Simulation summary

* WPdSi2 (P4/mmm): hybrid DFT (HSE06) (remark: doubtful: it includes the strain energy of another functional's geometry) energy of formation -0.14 eV per atom
* B-type Sc2O3 (C2/m, #12), uniaxial strain ε = -1.5% along [001]: DFT (r2SCAN) energy relative to the unstrained cell 2.435 meV/atom, uniaxial stress, positive in tension -4.694 GPa
* Sr2CrO2Cl2 (I4/mmm, #139): DFT (r2SCAN) (remark: not the ground state; doubtful) hole mass (harmonic mean over directions) 1.800 m_e
* CrB-type YSi: OFR2 density of states within about 0.2 eV of the Fermi level 0.505 states/eV per atom, mean Fermi velocity 4.404 10⁵ m/s
* Hf2SiC (P63/mmc, #194): DFT-LDA density of states within about 0.2 eV of the Fermi level 0.308 states/eV per atom
* InSiCN (P3m1): MVS calculated smallest direct gap 2.275 eV
* MgHfIrAl intermetallic (F-43m, #216): DFT-LDA lowest optical phonon at the zone centre (negative if imaginary) 146.4 cm⁻¹
* La2AgIn3 intermetallic (P3m1, #156): SCAN+rVV10 volume 27.2 Å³ per atom
* ordered Ga0.6Al0.4P0.2As0.8 (R3m, #160): PET-OMat-S+D3(BJ) (machine-learned potential) (remark: without LO-TO splitting) top optical phonon 381 cm⁻¹
* AuAg2Sn (P4/mmm): DFT (r2SCAN) density of states within about 0.2 eV of the Fermi level 0.297 states/eV per atom, mean Fermi velocity 11.56 10⁵ m/s, Drude plasma energy (mean over directions) 8.070 eV, Drude plasma energy (in the basal plane) 8.265 eV, Drude plasma energy (along c) 7.665 eV, resistivity times mean free path, ρλ (mean over directions) 9.708 10⁻¹⁶ Ω m²
* CH4 (I-43m, #217), 2 GPa: PET-OMat-S+D3(BJ) (machine-learned potential) volume 7.4 Å³ per atom
* FeSi (Pm-3m), +3% biaxial strain in the (001) plane: PET-MAD-S 1.6 (machine-learned potential) energy relative to the unstrained cell 24.32 meV/atom, mean in-plane stress, positive in tension 12.12 GPa
* Sr2HgP2 (I4/mmm): BLYP mean electron mass 0.30 electron masses
* SO2 (P21, #4), 3 GPa: vdW-DF-C09 volume 13.1 Å³ per atom [experimental value: SO2 (Aea2) at ambient pressure: volume 18.45 Å³/atom (143 K, diffraction)]
* SrInAlTe4 (P4/nbm): DFT (PBEsol) lowest optical phonon at the zone centre (negative if imaginary) 39.28 cm⁻¹
* ordered NbAs0.25P0.75 (C2, #5), +0.75% (001) biaxial strain: DFT (r2SCAN) lowest optical phonon at the zone centre (negative if imaginary) 148.5 cm⁻¹
* potassium bromide (KBr2) (C2/m, #12), +4.5% (100) biaxial strain: PBE0-1/3 volume 43.2 Å³ per atom
* Sc2NbPt6Ni3 intermetallic (C2/m, #12): DFT (PBEsol) volume 14.4 Å³ per atom
* ordered LiSr0.5Ca0.5Bi (P-3m1, #164): hybrid DFT (HSE06) calculated band gap 0.84 eV
* orthorhombic CaZrO3 (Pnma): DFT (PBEsol) energy of formation -3.38 eV per atom [experimental value: formation enthalpy -1765.2 kJ/mol (298 K)]
* ordered In0.25Al0.75Sb (Cm, #8): AM05 lowest optical phonon at the zone centre (negative if imaginary) 41.89 cm⁻¹
* iron cobalt antimonide (FeCo2Sb) (I4/mmm, #139), -0.5% (001) biaxial strain: CHGNet 0.3.0 (machine-learned potential) lowest optical phonon at the zone centre (negative if imaginary) 66.91 cm⁻¹
* Ir6Zn3ZrAl2 (Immm), +1.5% biaxial strain in the (100) plane: PET-OMat-S (machine-learned potential) lowest optical phonon at the zone centre (negative if imaginary) 79.32 cm⁻¹
* Hf2GaSb3 (P-4m2): HISS volume 21.8 Å³ per atom
* potassium scandium sulfide (KScS2) (P-3m1, #164): DFT-LDA lowest optical phonon at the zone centre (negative if imaginary) 105.2 cm⁻¹
* Ti3Mg2 intermetallic (R-3m, #166): DFT (PBEsol) elastic constant C44 26.82 GPa, largest spin moment on one atom 0.769 μB
* Na2SnCl5F (Cm, #8): r2SCAN+D3(BJ)-ATM energy of formation -1.82 eV per atom
* Li2CrOBr5 (Cm, #8): TM net moment 0.11 μB per atom
* CdHg2In3Sb3O3 (Cm, #8): DFT (r2SCAN) (remark: without LO-TO splitting) top optical phonon 601 cm⁻¹
* indium gallium aluminum antimonide (InGaAlSb3) (Cm, #8): mBEEF volume 31.0 Å³ per atom
* Fe2SnPb intermetallic (Imm2, #44): DFT (r2SCAN) mean distance from Pb to its 6 nearest neighbours 2.789 Å
* Pt2Cu3 intermetallic (R-3m, #166), -1.2% (0001) biaxial strain: hybrid DFT (HSE06) calculated band gap 0.00 eV